Computed values

* (111)-oriented fcc titanium surface, 19.0 Å film: vdW-DF-cx (remark: doubtful: it includes the strain energy of another functional's geometry) surface formation energy 2.10 J m⁻² [expt.: Ti (phase not stated): mean surface energy = 1.7 J/m² (high temperature, printed temperature unit doubtful)]
* (110)-oriented 3C-aluminum nitride surface, 9.3 Å film: PBEsol surface formation energy 2.44 J m⁻²
* RbMg4LuSb4 in P2/m: HSE06@PBE theoretical bandgap energy 0.77 eV
* Hf3TaNb2C6 in P-3m1, neutral vacancy on the Hf sublattice (site 2 of 2), 36-atom cell: PBE average displacement of first-nearest-neighbor atoms away from the defect site 0.069 angstrom, largest host-atom relaxation distance 0.070 angstrom
* In2AlN3, (100)-oriented film, about 10 Å thick (on the ordered crystal's own axes): HSE06@PBE theoretical direct gap Eg,dir 1.789 eV
* Mo3Se2S4 in P1, 2D slab, 1 layer: PBE+D3(BJ) cleavage energy Ecl 0.52 J m⁻²
* (10-11)-oriented Co6MoSi6 surface in P6/mmm, 7.3 Å film: r²SCAN electron work function 5.01 eV
* W3S5Se in Cm, 2D slab, 2 layers: r²SCAN+D3(BJ) (remark: doubtful) electron affinity χ 3.72 eV
* (110)-oriented Heusler TiAlRu2 surface in Fm-3m, 8.5 Å film: PET-OMAD-S (machine-learned potential) surface formation energy 2.61 J m⁻²
* CuPt-ordered InGaAs2 in R3m, Zn substituting for In, under -1% of biaxial strain in the (0001) plane ({111} on the underlying cubic axes), 14.3% Zn: PBEsol a-axis length 4.118 angstrom, unit cell dimension c 20.31 angstrom, average distance from the impurity site to the 4 nearest atoms 2.422 angstrom, volume change per atom -1.041 %
* Sr2ZrSnO6 in P4/mbm, (100) surface, 11.6 Å film: HSE03 theoretical direct gap Eg,dir 3.510 eV
* MoPI in P63mc, substitutional Te impurity at the I site, 1 in 8: r²SCAN+rVV10 energy of substitution -0.45 eV
* hcp Ir in P63/mmc, (0001) surface, 6.7 Å film: r²SCAN (remark: doubtful: it includes the strain energy of another functional's geometry) surface formation energy 2.42 J m⁻²
* Ti3Ag in Pm-3m, (111) surface, 9.3 Å film: PBEsol surface formation energy 1.90 J m⁻²
* NaN3 in C2/m, (100) surface, 8.9 Å film: LDA valence band maximum below the vacuum level 5.78 eV
* PbCdSSe in P63mc: HSE06@PBE theoretical bandgap energy 1.69 eV
* (11-20)-oriented CdHg2S3 surface in P3m1, 6.2 Å film: PBE electron affinity χ 4.43 eV
* Al2CS in P3m1, substitutional Sn impurity at the Al site (4-fold site), 1 in 18: SCAN maximum local spin moment 0.218 μ_B
* MgZnO2 in Cm, substitutional Mn impurity at the Mg site (site 1 of 2), 1 in 9: LDA theoretical gap between the highest occupied and lowest unoccupied levels 0.233 eV
* InGaTe2 in R-3m, (11-20) surface, 4.3 Å film: PBE valence band maximum below the vacuum level 5.31 eV
* TaPbSe2 in P-6m2: PET-OMat-S (machine-learned potential) V/N 24.9 Å³ per atom [expt.: volume = 23.96 Å³/atom (diffraction)]
* (11-20)-oriented ilmenite-type zinc metatitanate surface in R-3, 7.6 Å film: PBEsol valence band maximum below the vacuum level 6.97 eV
* Ca2ZrTiO6 in Fm-3m: PBEsol me* 0.56 m_e
* (11-20)-oriented MgZnTe2 surface in R3m, 4.4 Å film: PBEsol surface formation energy 0.29 J m⁻²